Ga$_{23}$ReB$_8$N$_{32}$ (space group P1); hybrid DFT (HSE06); calculated band gap: 1.84 eV
CdSb2O4 (space group P42/mbc), (110) surface; DFT (r2SCAN); surface energy: 0.29 J/m²
IrB (iridium boride) (space group Cmcm), (100) face, slab: large; learned potential, on a structure that it relaxed and DFT didn't; adsorption energy of H by a learned potential, on a structure that it relaxed and DFT didn't: -0.53 eV
intermetallic Fe$_{13}$Co$_3$(210) surface (space group P4/mmm); DFT (r2SCAN); surface energy: 2.70 J/m²
ordered Fe$_3$Ga$_{0.5}$Al$_{0.5}$ (space group Cmmm); DFT (r2SCAN); bulk modulus: 172 GPa
CsUV$_3$O$_{11}$ (cesium uranium vanadium oxide) (space group P$\bar{1}$); DFT (r2SCAN); volume: 14.9 Å³ per atom; vs lab value: CsUV3O11 (P21/c): volume 14.70 Å³/atom (diffraction)
CdZnBe$_2$Te$_4$ (cadmium zinc beryllium telluride) (space group P2$_1$); HSE06 with spin-orbit coupling where it matters, averaged at 300 K, over all directions; mean hole mass in HSE06: 0.45 mₑ
Mg$_2$Hf$_3$Se$_8$ (magnesium hafnium selenide) (space group P2$_1$3); r2SCAN+rVV10; volume: 25.3 Å³ per atom
NbTe$_2$ (niobium telluride) (space group R3m); r2SCAN+D4 (remark: the magnetic order is undecided); magnetic moment: 0.30 μB per atom
intermetallic Ti$_4$CuAu$_3$ (space group Pmm2); DFT (r2SCAN); magnetic moment: 0.00 μB per atom
B$_{37}$N$_{35}$(010) surface (space group Cm); DFT (r2SCAN); surface energy: 5.41 J/m²
Si$_{30}$BC$_{28}$N (space group P3), temperature: 300, carriers: electrons, doping: 19; DFT (r2SCAN); longitudinal modulus, as AMSET was given it: 490 GPa
Mg$_8$MoCd$_7$GaSn$_{15}$As$_{32}$ (space group P1); r2SCAN+rVV10 (remark: the magnetic order is undecided); magnetic moment: 0.02 μB per atom
Al$_{34}$(NH)$_4$(NH$_2$)N$_{31}$ (space group Cm); DFT (r2SCAN); calculated band gap: 4.35 eV
Al3RhS6 (space group R3); rev-vdW-DF2; density: 3.65 g/cm³; energy above competing phases: 39 meV/atom
La$_2$GaOBrF (space group Cmcm); r2SCAN+rVV10; formation energy: -2.79 eV per atom
L10 MnIr; DFT (r2SCAN); volume: 13.6 Å³ per atom; vs lab value: volume 13.53 Å³/atom (diffraction)
Ba3PbSe4 (space group Pm-3m); r2SCAN+rVV10; shear modulus: 23 GPa; Young's modulus: 59 GPa
Ag$_2$In$_8$SbAs$_6$Te$_3$(010) surface (space group C2), slab: large; RPBE; adsorption energy of H by RPBE: 0.04 eV; adsorption energy of Cl by RPBE: -0.37 eV; adsorption energy of H less that of Cl by RPBE: 0.41 eV
Ti$_4$AlGeSi$_6$(001) surface (space group P$\bar{1}$); DFT (r2SCAN) (remark: on (001), next to Si and Ti); energy of N2's fragments side by side in r2SCAN: -1.65 eV
Sc$_3$RuC$_4$ (scandium ruthenium carbide) (space group Immm), (100) face; DFT (PBEsol); work function: 3.55 eV
Zr$_3$GeO$_8$ (space group P$\bar{4}$3m); DFT (r2SCAN); formation energy: -3.28 eV per atom
HgIn$_3$Ge$_3$SbO$_{14}$ (space group R$\bar{3}$m); DFT (r2SCAN); volume: 11.1 Å³ per atom
Ca$_5$V$_3$O$_{13}$ (calcium vanadium oxide) (space group P$\bar{1}$); r2SCAN+U; density: 3.32 g/cm³; energy above competing phases: -12 meV/atom
Ba$_3$SnSi$_2$O$_8$ (space group P$\bar{3}$m1); DFT (r2SCAN); calculated least direct gap: 3.73 eV
Ga$_2$V$_4$O$_9$ (gallium vanadium oxide) (space group P$\bar{3}$c1), (01$\bar{1}$2) face; DFT (r2SCAN) (remark: on (01−12), next to O and V); barrier to splitting gaseous H2 in r2SCAN: 0.14 eV; barrier to splitting adsorbed H2 in r2SCAN: 0.46 eV; transition-state energy for splitting H2 in r2SCAN: 0.14 eV; energy of H2's fragments side by side in r2SCAN: -0.27 eV
V$_4$WSi$_3$ (vanadium tungsten silicide) (space group I4/mcm); DFT (r2SCAN); bulk modulus: 219 GPa
Ca$_2$Al$_6$O$_{11}$ (calcium aluminum oxide) (space group C2/m), (110) face; DFT (r2SCAN); surface energy: 1.18 J/m²
AgInSnSe$_2$S$_2$ (space group Imma); DFT (r2SCAN); electronic permittivity by r2SCAN: 8.47
Sn$_3$Te$_4$ (tin telluride) (space group R$\bar{3}$m); r2SCAN+rVV10; formation energy: -0.25 eV per atom
Nb$_2$Mo$_2$O$_{11}$ (niobium molybdenum oxide) (space group P$\bar{1}$); hybrid DFT (HSE06); calculated band gap: 2.99 eV
Th$_4$Ge$_3$Bi(010) surface (space group Cmcm); r2SCAN+rVV10; surface energy: 0.55 J/m²